Computed values

Formula  Space group  System  Functional  Remark  Volume [A^3/atom]  observed
ScTaO4  P-4m2  -  DFT (PBE)  -  10.8  -
HfGeTiSiO8  I-4m2  at 10 GPa  DFT (PBEsol)  -  10.3  -
hexagonal-diamond Ge  P63/mmc  -  GFN1-xTB (tight binding)  -  24.3  Ge (Fd-3m): volume 22.63 Å³/atom (diffraction)
Ba2TiCrO6  P4/mmm  -  SevenNet-l3i5 (machine-learned potential)  -  13.1  -
TiNbO4  Cmmm  -1% biaxial strain in the (100) plane  PET-OMAD-S (machine-learned potential)  -  10.8  -
Li3SrAlTe4  P-43m  -  DFT (LDA)  -  30.0  -
In2GaAlAs4  Pmm2  -  DFT (PBE)  -  26.4  -
AlBAsSb  R3m  +1.5% biaxial strain in the (0001) plane  DFT (r2SCAN)  -  21.8  -
ordered Ge0.25Si0.75  P-4m2  -  DFT (PBE)  -  21.3  -
NaFeSn  P63/mmc  -  SevenNet-0 (machine-learned potential)  not the ground state  20.2  -
pyrochlore Sb2Pb2O7  -  -1% uniaxial strain along [110]  PET-OMAD-S (machine-learned potential)  -  14.0  unstrained Sb2Pb2O7 (Fd-3m): volume 12.78 Å³/atom (diffraction)
SiO2  P6222  +1% uniaxial strain along [0001]  PET-OMAD-S (machine-learned potential)  -  13.9  unstrained SiO2 (P6222): volume 13.23 Å³/atom (diffraction)